First-principles data

Ra4SO3 in C2/m was studied in DFT-PBEsol, where its transverse acoustic velocity v$_T$ in polycrystalline form equals 1.506 km/s, its Debye temperature (elastic) equals 168.2 K and its hole effective mass (harmonic mean over directions) equals 1.031 m_e. Au2 Cs1 O4 Rb1 in Amm2 was studied in MACE-MPA-0 (machine-learned potential), where its transverse acoustic velocity v$_T$ in polycrystalline form equals 1.601 km/s and its Debye temperature (elastic) equals 184.4 K. Within HISS, Mg1 Se2 Zn1 in Cm is found to have a transverse acoustic velocity v$_T$ in polycrystalline form of 2.359 km/s and a Debye temperature (elastic) of 271.3 K. Fe1 Ge1 La1 in I4$_1$md was studied in DFT-PBEsol (remark: not the ground state), where its transverse acoustic velocity v$_T$ in polycrystalline form equals 2.045 km/s and its Debye temperature (elastic) equals 248.7 K. Cd2 Pb2 S1 Se3 in Pm was studied in DFT-PBEsol, where its transverse acoustic velocity v$_T$ in polycrystalline form equals 1.798 km/s and its Debye temperature (elastic) equals 206.5 K. Hf1 Sn4 V4 Zr3 in Amm2 was studied in SevenNet-0 (machine-learned potential) (remark: doubtful: it relaxed to a cell whose proportions differ from the given one's by over 8%), where its transverse acoustic velocity v$_T$ in polycrystalline form equals 1.755 km/s and its Debye temperature (elastic) equals 215.5 K. Y2ZrScSn4 in Cm was studied in PET-MAD-S 1.6 (machine-learned potential), where its transverse acoustic velocity v$_T$ in polycrystalline form equals 2.697 km/s and its Debye temperature (elastic) equals 302.4 K. Within DFT-PBEsol, Eu1 Ga1 Rh1 in P4/nmm is found to have a transverse acoustic velocity v$_T$ in polycrystalline form of 1.847 km/s and a Debye temperature (elastic) of 222.3 K. Al1 Ga1 Se5 in I$\bar{4}$ was studied in SevenNet-0 (machine-learned potential), where its transverse acoustic velocity v$_T$ in polycrystalline form equals 1.743 km/s and its Debye temperature (elastic) equals 192.0 K. Within MACE-MPA-0 (machine-learned potential), As1 P3 Pd2 Rb4 in Pm is found to have a transverse acoustic velocity v$_T$ in polycrystalline form of 1.683 km/s and a Debye temperature (elastic) of 179.5 K. Within DFT-PBEsol, Br4 I2 In1 Mg1 Tl1 in C2 is found to have a transverse acoustic velocity v$_T$ in polycrystalline form of 1.155 km/s and a Debye temperature (elastic) of 118.0 K. Within DFT-PBEsol, Al1 As1 Ga3 Sb3 in Pmm2 is found to have a transverse acoustic velocity v$_T$ in polycrystalline form of 2.522 km/s and a Debye temperature (elastic) of 277.7 K. Within DFT-HSE06, Ba6 Ca1 Sr2 Zn3 in Cmm2 is found to have a transverse acoustic velocity v$_T$ in polycrystalline form of 1.544 km/s and a Debye temperature (elastic) of 140.8 K. Within PET-OMAD-S (machine-learned potential), Cd8 Cu3 Pt1 in Pm$\bar{3}$m is found to have a transverse acoustic velocity v$_T$ in polycrystalline form of 1.307 km/s and a Debye temperature (elastic) of 162.4 K. Within DFT-PBEsol, S1 Te4 Zn5 in Imm2 is found to have a transverse acoustic velocity v$_T$ in polycrystalline form of 2.149 km/s and a Debye temperature (elastic) of 241.2 K. Within DFT-PBEsol, Ge11 Si3 in R3m is found to have a transverse acoustic velocity v$_T$ in polycrystalline form of 3.333 km/s and a Debye temperature (elastic) of 390.6 K. Ag1 S1 Sc1 Se1 in Cm was studied in DFT-PBEsol, where its transverse acoustic velocity v$_T$ in polycrystalline form equals 1.983 km/s and its Debye temperature (elastic) equals 245.7 K. Within MACE-MPA-0 (machine-learned potential), Ni9CuAg2 in C2/m is found to have a transverse acoustic velocity v$_T$ in polycrystalline form of 2.776 km/s and a Debye temperature (elastic) of 402.0 K. Ge1 Pd1 Y2 in Amm2 was studied in DFT-PBEsol, where its transverse acoustic velocity v$_T$ in polycrystalline form equals 2.387 km/s and its Debye temperature (elastic) equals 283.2 K. Br1 Cd1 Cl5 K1 Sb1 in P1 was studied in PET-OMAD-S (machine-learned potential), where its transverse acoustic velocity v$_T$ in polycrystalline form equals 1.277 km/s and its Debye temperature (elastic) equals 135.6 K. Al2 Mg2 Ni1 Pd3 in I4mm was studied in PET-OMat-S (machine-learned potential), where its transverse acoustic velocity v$_T$ in polycrystalline form equals 2.321 km/s and its Debye temperature (elastic) equals 316.0 K. Within DFT-r2SCAN, S2 Se1 Te1 Zn4 in Cm is found to have a transverse acoustic velocity v$_T$ in polycrystalline form of 2.473 km/s and a Debye temperature (elastic) of 291.3 K. Within DFT-r2SCAN, M'-LuTaO$_4$ in P2/c is found to have a transverse acoustic velocity v$_T$ in polycrystalline form of 2.795 km/s and a Debye temperature (elastic) of 405.6 K. Within SevenNet-0 (machine-learned potential), Mg3 O12 Si4 Zn1 in C2 is found to have a transverse acoustic velocity v$_T$ in polycrystalline form of 3.530 km/s and a Debye temperature (elastic) of 486.4 K. Within DFT-PBEsol, YInSc2Ga2N6 in Cm is found to have a transverse acoustic velocity v$_T$ in polycrystalline form of 3.670 km/s and a Debye temperature (elastic) of 526.5 K. Within DFT-PBEsol, Ba2BiSbO2Te3 in Cm is found to have a transverse acoustic velocity v$_T$ in polycrystalline form of 1.773 km/s and a Debye temperature (elastic) of 191.2 K. Ga4 S1 Se7 in P1 was studied in PET-OMAD-S (machine-learned potential), where its transverse acoustic velocity v$_T$ in polycrystalline form equals 1.914 km/s and its Debye temperature (elastic) equals 218.5 K. Within SevenNet-l3i5 (machine-learned potential), Hf1 Mg2 O6 Ti1 in R3 is found to have a transverse acoustic velocity v$_T$ in polycrystalline form of 3.773 km/s and a Debye temperature (elastic) of 563.0 K. Within DFT-PBEsol, Hf2 O8 Si1 Sn1 in Cmm2 is found to have a transverse acoustic velocity v$_T$ in polycrystalline form of 3.811 km/s and a Debye temperature (elastic) of 566.1 K. In the lab, CoAl (Pm-3m) shows a Debye temperature of 630 K (calorimetric, adiabatic low-temperature calorimetry). B2 CoAl was studied in DFT-PBEsol, where its transverse acoustic velocity v$_T$ in polycrystalline form equals 4.462 km/s and its Debye temperature (elastic) equals 657.0 K. B2 Cu2 S1 Te3 in C2 was studied in DFT-PBEsol, where its transverse acoustic velocity v$_T$ in polycrystalline form equals 2.764 km/s and its Debye temperature (elastic) equals 343.2 K. Within PET-OMat-S (machine-learned potential), As2 Be2 Bi1 Ge2 P1 in C2 is found to have a transverse acoustic velocity v$_T$ in polycrystalline form of 2.852 km/s and a Debye temperature (elastic) of 337.8 K.